Calculated properties

CHGNet 0.3.0 (machine-learned potential) gives Al5GaAs4Sb2 (P1) (+2% biaxial strain in the (100) plane, other dimensions held) a ΔE vs. the undeformed cell of 6.449 meV per atom and a direction-averaged in-plane stress σ_ip (positive for tension) of 1.964 GPa.
r²SCAN+D3(BJ) gives WMoS2Se2 (Pm) (-1.5% biaxial strain in the (001) plane) an atomic volume of 18.7 Å^3/atom.
MACE-MPA-0 (machine-learned potential) predicts that trigonal MgHgZnTe3 (P3m1, no. 156) (-3% biaxial strain in the (0001) plane) has an atomic volume of 32.4 Å^3/atom.
PBE gives B2 CoAl (Pm-3m) a heat of formation of -0.53 eV/atom. Experimentally, it has a formation enthalpy of -110 kJ/mol (thermochemical measurement).
PBE gives tetragonal Pb5STe4 (I4/mmm, no. 139) (+1.12% shear strain between [001] and [100]) a ⟨d_NN⟩ of 3.153 Å, a minimum distance from S to its nearest neighbors of 2.980 Å and a longest S–neighbour distance in the first coordination sphere of 3.241 Å.
PW91 predicts that trigonal Sn3Si5 (P3m1, no. 156) (remark: doubtful: it includes the strain energy of another functional's geometry) has a heat of formation of 0.17 eV/atom.
PBE+D3 predicts that tetragonal K2Ag2SeTe (P4mm, no. 99) has a lowest q = 0 optical phonon frequency ν_opt (minus sign if imaginary) of 20.94 cm-1.
SevenNet-0 (machine-learned potential) gives cubic PbCaZrSnO6 (F-43m, no. 216) a lowest q = 0 optical phonon frequency ν_opt (minus sign if imaginary) of -194.2 cm-1.
PET-OMat-S (machine-learned potential) predicts that hcp Ag (P63/mmc, no. 194) has a bulk modulus of 87 GPa. When Ag (fcc, Fm-3m) is measured, the bulk modulus is 104 GPa (293 K, adiabatic).
LDA gives AgCu2Sn (Pmn21) (-0.5% biaxial strain in the (001) plane) a N(E) within ~0.2 eV of E_F of 0.287 states/eV per atom.
PBEsol gives orthorhombic Zr3GeO8 (Amm2, no. 38) (remark: without LO-TO splitting) a highest phonon wavenumber at q = 0 (without LO–TO splitting) of 790 cm-1.
PBEsol predicts that fluorite-type CoSi2 has a lowest q = 0 optical phonon frequency ν_opt (minus sign if imaginary) of 341.4 cm-1.
LDA predicts that Ge2Si (P3m1) (remark: doubtful: the k-points may have missed a band edge, or a crossing of bands) has a CBM effective mass of 0.30 m₀.
PBEsol gives tetragonal Hf2Ti3N5 (I4/mmm, no. 139) (+0.75% uniaxial strain along [100]) an atomic volume of 10.3 Å^3/atom.
PBE gives monoclinic CuIn4AuSn4 (C2, no. 5) a heat of formation of -0.04 eV/atom.
PET-OMat-S (machine-learned potential) predicts that monoclinic CdBeSSe (Cm, no. 8) has a bulk modulus of 61 GPa.
rev-vdW-DF2 gives AlBP2 (C2/m) a N(E) within ~0.2 eV of E_F of 0.049 states/eV per atom.
PBE predicts that Ta3WSe8 (Imm2) (remark: doubtful) has a N(E) within ~0.4 eV of E_F of 0.557 states/eV per atom.
PBEsol gives NiO (P42/mmc) (-1% uniaxial strain along [100]) (remark: without LO-TO splitting) a highest phonon wavenumber at q = 0 (without LO–TO splitting) of 672 cm-1. Experimentally, unstrained NiO (R-3m) has a highest zone-centre phonon of 398.6 cm⁻¹ (295 K, infrared reflectivity).
SevenNet-l3i5 (machine-learned potential) gives trigonal HfTiSbP (P-3m1, no. 164) (P3m1 order with 10% unlike pairs) an atomic volume of 19.5 Å^3/atom.
MACE-MPA-0 (machine-learned potential) predicts that tetragonal Al4P2AsSb (P-42m, no. 111) (-2.4% uniaxial strain along [110]) has a ΔE vs. the undeformed cell of 4.397 meV per atom and a σ (uniaxial, tension positive) of -2.513 GPa.
LAK predicts that tetragonal KSrNb2O6 (P4/mmm, no. 123) (remark: doubtful: it includes the strain energy of another functional's geometry) has a heat of formation of -3.07 eV/atom.
PBEsol gives PbF2 (Fm-3m) (-3% biaxial strain in the (111) plane) (remark: without LO-TO splitting) a highest phonon wavenumber at q = 0 (without LO–TO splitting) of 264 cm-1. When unstrained PbF2 (Fm-3m) is measured, the highest zone-centre phonon is 257 cm⁻¹ (300 K, Raman scattering).
PBEsol predicts that trigonal Zn2HgSeTe2 (P3m1, no. 156) (remark: doubtful) has a Voigt–Reuss–Hill shear modulus of 17.80 GPa, an E_Hill of 47.65 GPa, a single-crystal elastic constant C11 of 73.33 GPa, a single-crystal elastic constant C12 of 38.29 GPa, a single-crystal elastic constant C13 of 32.65 GPa and a single-crystal elastic constant C33 of 88.84 GPa.
PBE predicts that Ge5Si3 (P3m1) (at 6 GPa) has a volumetric change of -6.887 %.
LDA gives cubic CoPb (Pm-3m, no. 221) a bulk modulus of 122 GPa.
PBE gives a free-standing 2D crystal of As2Se3 (on the lattice of Sb2Se3) a calculated lowest direct bandgap of 0.448 eV.
LDA gives trigonal TiSnS3Te (P3m1, no. 156) (+0.5% biaxial strain in the (0001) plane) a ΔE vs. the undeformed cell of 0.414 meV per atom and a direction-averaged in-plane stress σ_ip (positive for tension) of 0.733 GPa.
revTPSS predicts that orthorhombic Ni2OSI2 (Pmm2, no. 25) (on the lattice of Ni2OSBr2) has a N(E) within ~0.2 eV of E_F of 0.586 states/eV per atom.
r2SCAN predicts that Y2Sc3GaN6 (C2/m) has a lowest q = 0 optical phonon frequency ν_opt (minus sign if imaginary) of -75.59 cm-1.
revPBE gives YGaAl2N4 (P3m1) (-3% uniaxial strain along [0001], other dimensions held) a calculated band gap of 2.15 eV.
PBE gives R8 Ge (R-3) an a of 10.02 Å, a unit-cell edge length c of 5.970 Å, a ρ of 5.575 g cm⁻³, a ⟨d_NN⟩ of 2.512 Å, a minimum distance from Ge to its nearest neighbors of 2.507 Å and a longest Ge–neighbour distance in the first coordination sphere of 2.562 Å. In experiments on Ge (diamond, Fd-3m), the density is 5.32 g/cm³ (298 K).